Mo15W in Cmmm, H_i^{0}, simulation box of 32 atoms by r2SCAN+SOC -> density of electronic states g(E) within roughly 0.4 eV on either side of the Fermi level 0.600 states/eV per atom
LaAg6Al6 in C2/m, neutral Al vacancy (site 2 of 2), 26-atom cell, from the pure elements by PET-OMat-S (machine-learned potential) -> formation energy 0.77 eV
CCuNb2 MAX phase(11-20) slab, thickness t = 7.8 Å by N12 (remark: doubtful: it includes the strain energy of another functional's geometry) -> specific surface energy 2.45 J/m^2
Bi2RhY(100) slab in P4/nmm, thickness t = 9.0 Å by r2SCAN+SOC -> density of electronic states g(E) within roughly 0.2 eV on either side of the Fermi level 0.464 states/eV per atom
Bi2F2OS(110) slab in Pmc21, thickness t = 3.4 Å by SevenNet-0+D3(BJ) (machine-learned potential) -> specific surface energy 0.42 J/m^2
Ag2Ga2Zn3 in C2/m by r2SCAN meta-GGA -> volume 16.1 Å³ per atom
MgNZr3 in Cmcm, N_i^{0}, simulation box of 30 atoms by OFR2 -> density of electronic states g(E) within roughly 0.4 eV on either side of the Fermi level 0.614 states/eV per atom
PtS8Sn2V in Cm by r2SCAN+D3(BJ) -> E_form -0.65 eV atom⁻¹
In2STe2 in Fdd2, Ne_i^{0}, simulation box of 30 atoms by r2SCAN+D3(BJ) -> computed largest spacing between adjacent energy levels near the Fermi level 1.488 eV, computed E_LUMO − E_HOMO 1.488 eV
AlFeRu2 in R-3m, Au_Ru, sublattice concentration 1/16 by MS-B86bl -> density of electronic states g(E) within roughly 0.4 eV on either side of the Fermi level 0.603 states/eV per atom, spin polarisation of the electronic states near the Fermi level 5.35 %, net magnetic moment of the simulation cell (spin only) 0.117 μ_B, highest spin moment of any atom 2.940 μ_B
H2S2Sr in P-3m1, nanosheet, number of layers: 2 by DFT-LDA -> CBM depth below vacuum 1.84 eV
MnPt2Ta in I4/mmm by GGA-PBEsol -> bulk modulus B 250 GPa
Pd13Pt3 in Amm2, v_Pd^{0} (site 4 of 7), simulation box of 32 atoms by r2SCAN meta-GGA -> density of electronic states g(E) within roughly 0.4 eV on either side of the Fermi level 1.593 states/eV per atom
Se6Sn2Te in C2/m by r2SCAN+rVV10 -> hole effective mass mh* harmonically averaged over directions 0.529 m_0
LiGeBiTe3 in P3m1, neutral Li vacancy, 24-atom cell, from the pure elements by PET-MAD-S 1.6 (machine-learned potential) -> formation energy 1.66 eV
ZrTi2V2N5 in I4/mmm by SG4 (remark: doubtful: it includes the strain energy of another functional's geometry) -> E_form -1.50 eV atom⁻¹
double perovskite Ba2LiO6Os, Li_Os^{0}, simulation box of 40 atoms by r2SCAN meta-GGA -> density of electronic states g(E) within roughly 0.4 eV on either side of the Fermi level 0.449 states/eV per atom
LiAlO2 in I41/amd, neutral Al vacancy, 40-atom cell by r2SCAN meta-GGA -> computed largest spacing between adjacent energy levels near the Fermi level 6.758 eV, computed E_LUMO − E_HOMO 0.000 eV
Ti3Pd3Ge2Si, (10-10) film, about 11 Å thick (on the ordered crystal's own axes), with Pt for the outermost Ge by GGA-PBEsol -> average nearest-neighbor distance 2.500 angstrom, separation of the outermost nuclei along the surface normal 9.753 angstrom, distance from a substituted site to the nearest host atom in the film 2.496 angstrom
NbRhNi2 in Pmmn by SevenNet-l3i5 (machine-learned potential) -> E_form -0.37 eV atom⁻¹
Ba3Au9Sn2 in C2/m, neutral Sn vacancy, 28-atom cell, from the pure elements by HSE06 hybrid DFT (remark: doubtful: it includes the strain energy of another functional's geometry) -> formation energy 1.02 eV
AuMoTi2(110) slab in P4/mmm, thickness t = 9.1 Å by HSEsol (remark: doubtful: it includes the strain energy of another functional's geometry) -> specific surface energy 2.23 J/m^2
Rb2HOBr in P21/m, (010) surface, 11.0 Å film by r2SCAN meta-GGA -> specific surface energy 0.25 J/m^2
Zr2IrPtCu2Al2 in P-4m2 by r2SCAN meta-GGA -> lattice parameter along the a axis 4.461 angstrom, c 6.320 angstrom, calculated density 9.914 g/cm³, average nearest-neighbor distance 2.725 angstrom, mean Ir–neighbor distance (8 nearest neighbors) 2.722 angstrom
Ca2Au3InAl4 in P-4m2, neutral In-on-Au antisite (5-fold site), 30-atom cell by GGA-PBEsol -> density of electronic states g(E) within roughly 0.4 eV on either side of the Fermi level 0.402 states/eV per atom
CaMg5Sc4 in P4/mmm, neutral Mg vacancy (site 3 of 3), 40-atom cell by r2SCAN+D3(BJ)-ATM -> density of electronic states g(E) within roughly 0.4 eV on either side of the Fermi level 1.016 states/eV per atom
GeSe6Sn5 in C2/m by GGA-PBEsol -> minimum optical phonon frequency ω_min at the Γ point (imaginary modes negative) -35.57 cm^-1
KPrS2 in R-3m by GGA-PBEsol -> lattice parameter along the a axis 4.138 angstrom, c 21.68 angstrom [experimental value: a = 4.192, c = 21.892 Å]
MoTa4(100) slab in I4/m, thickness t = 10.9 Å by HSE06 hybrid DFT -> work function Φ 4.03 eV
GeLa3S2 in Immm by DFT-LDA -> density of electronic states g(E) within roughly 0.2 eV on either side of the Fermi level 0.366 states/eV per atom
Ir2La3 in R-3, Sr_La (10-fold site), x_Sr = 5.56% by HSE06 hybrid DFT -> density of electronic states g(E) within roughly 0.4 eV on either side of the Fermi level 0.591 states/eV per atom
FNaO4SZn in C2/c, v_S^{0}, simulation box of 32 atoms by AK13 -> net magnetic moment of the simulation cell (spin only) 6 μ_B, highest spin moment of any atom 1.338 μ_B